Computed values

crystal; symmetry; system; observed; theory; average volume per atom [Å³ per atom]
monoclinic lutetium scandium tantalum oxide (LuScTa₂O₈); Cm; -1% strain applied along the [100] axis; -; PBE; 14.5
trigonal tantalum tungsten nitride (TaWN); P3m1; -; -; LAK; 13.0
tetragonal WMoGeSi₃; P4mm; (001) in-plane biaxial strain of -1%; -; r2SCAN; 13.6
rutile SnO₂; -; at p = 4 GPa; SnO2 (P42/mnm) at ambient pressure: volume 11.92 Å³/atom (diffraction); WC; 12.3
monoclinic scandium copper gallium oxide (ScCu₂GaO₄); P2/m; -; -; PBE; 12.3
monoclinic sodium lead oxide (Na₂PbO₂); C2/c; -; -; vdW-DF2; 21.6
alpha-Si₃N₄; P31c; (0001) in-plane biaxial strain of -0.8%; unstrained Si3N4 (P31c): volume 10.49 Å³/atom (diffraction); PBEsol; 10.4
orthorhombic titanium tungsten oxide (TiWO₅); Amm2; -0.8% strain applied along the [010] axis; -; MACE-MPA-0 (machine-learned potential); 13.5
MgZn4O5; P3m1; -; -; rigid-ion Morse (force field); 11.7
hexagonal intermetallic WAl₅; P6₃22; -; -; MACE-MPA-0 (machine-learned potential); 15.1
tetragonal HfZrTiSiO₈; I4̄m2; (110) in-plane biaxial strain of +2%; -; PBE; 12.0
trigonal ordered Ga₀.₂₅Al₀.₇₅N; P3m1; -; -; CHGNet 0.3.0 (machine-learned potential); 10.9